With AK13, we obtain for CsNbTeO6 [P312] a mean electronic relative permittivity of 3.152, a long-wavelength refractive index (mean over directions) of 1.775 and a birefringence (extraordinary less ordinary index) of -0.354.
Calculations on ZrTaRh2 [P4/mmm] with HSE06 yield a density of states within about 0.2 eV of the Fermi level of 0.521 states/eV per atom, a mean Fermi velocity of 3.963 10⁵ m/s, an elastic constant C11 of 176.6 GPa, an elastic constant C12 of 209.9 GPa, an elastic constant C13 of 149.2 GPa and an elastic constant C33 of 312.0 GPa.
Calculations on YAgO2 [P63/mmc] (4 GPa) with SOGGA11-X yield a calculated band gap of 6.0 eV.
Calculations on CdGaAsS [R3m] with PBEsol yield a bulk modulus of 65 GPa.
Calculations on Ru4NiRh3P4 [P-43m] with SevenNet-0 (machine-learned potential) yield a longitudinal speed of sound in a polycrystal of 6.014 km/s, a transverse speed of sound in a polycrystal of 2.515 km/s and an elastic Debye temperature of 349.9 K.
Calculations on LuZr3N4 [Cmmm] with r²SCAN yield a density of 8.531 g/cm³, a mean distance to the nearest neighbour of 2.297 Å, a lattice constant a of 6.535 Å, a lattice constant b of 9.227 Å, a lattice constant c of 3.258 Å and a mean distance from the Lu site to its 6 nearest neighbours of 2.327 Å.
With HLE17, we obtain for CoB [Pnma] (-0.8% biaxial strain in the (001) plane) a density of states within about 0.2 eV of the Fermi level of 0.186 states/eV per atom.
Calculations on LaNbS4 [I41/a] with r²SCAN+D3(BJ) (remark: doubtful) yield a mean electron mass of 1.81 m_e.
With r²SCAN, we obtain for Ti6PtAg [Pm-3] an energy of formation of -0.3 eV/atom.
With vdW-DF-C09, we obtain for InCu3 [P-6m2] (remark: doubtful) a density of states within about 0.2 eV of the Fermi level of 0.253 states/eV per atom.
With WC, we obtain for MgZn4Se4Te [Imm2] (remark: doubtful) a hole mass (harmonic mean over directions) of 0.293 m_e.
With r²SCAN, we obtain for LuAlO3 [R32] a volume of 11 Å³/atom.
With HSE06+D3(BJ), we obtain for N [Immm] (6 GPa) a calculated band gap of 8.2 eV. When N2 (Pa-3) is measured, the optical gap is 8.5 eV (film, 6 K, VUV absorption).
With PBEsol, we obtain for MgCdZn2Se4 [I-42m] a volume of 25 Å³/atom.
With r²SCAN+rVV10, we obtain for MnAg2AuS4 [I-42m] a net moment of 0.3 μB/atom.
With HSE06, we obtain for Hf2MoPt [Fm-3m] (remark: doubtful: it includes the strain energy of another functional's geometry) an energy of formation of -0.7 eV/atom.